Simulation summary

According to revPBE, the (010) face of δ-cesium lead iodide [Pnma] (film thickness 4.8 Å) has an E_vac − E_VBM of 5.8 eV. In the lab, CsPbI3 (orthorhombic perovskite, Pnma) shows an ionisation energy of 6.25 eV (film, UPS with fitted band onset). At the DFT (PBE) level, the (110) face of tetragonal AlInN5Sc3 [I4mm] (film thickness 8.9 Å) shows an E_vac − E_VBM of 3.8 eV. At the DFT-LDA level, a two-dimensional structure of hexagonal BN (boron nitride) [P-6m2] (3 ML) shows an E_vac − E_VBM of 6.1 eV. According to DFT-LDA, a sheet of HfSnS4 [P2/m] (2 layers) has an E_vac − E_VBM of 6.7 eV. At the HSE06@PBE level, the (110) surface of LiI [Fm-3m] (10.5 Å film) shows an E_vac − E_VBM of 6.3 eV. Measurements on LiI (Fm-3m) find an ionisation energy of 7.3 eV (photoemission threshold). According to PBEsol+D3(BJ), the (10-10) face of GaN (gallium nitride) (film thickness 8.3 Å) has an E_vac − E_VBM of 5.8 eV. Measurements on GaN (P63mc) find an ionisation energy of 7.5 eV (p-type; sum of electron affinity and band gap). According to optB88-vdW, a two-dimensional structure of monoclinic HfS2Se2Zr [Cm] (layer number N = 1) has an E_vac − E_VBM of 6.1 eV. According to DFT (PBE), the (110) face of orthorhombic AlAsInSb [P222_1] (film thickness 8.8 Å) has an E_vac − E_VBM of 4.9 eV. According to PBE+D3(BJ), a two-dimensional structure of monoclinic Pt2S3Se3Sn [Cm] (2 ML) (remark: doubtful) has an E_vac − E_VBM of 5.4 eV. According to DFT (PBE), the (110) surface of zinc-blende InSb [F-43m] (9.4 Å film) has an E_vac − E_VBM of 4.6 eV. In experiments on it, the ionisation energy is 4.84 eV (single crystal, (110) face, 1x1 surface). According to BLYP+D3(BJ), the (110) face of sphalerite-type cadmium selenide (film thickness 17.2 Å) has an E_vac − E_VBM of 5.5 eV. Experimentally, CdSe (phase not stated) has an ionisation energy of 6.62 eV (single crystal, (110) face, 1x1 surface). According to DFT (PBEsol), the (11-20) face of rhombohedral CdHgSSe [R3m] (film thickness 8.5 Å) has an E_vac − E_VBM of 5.6 eV.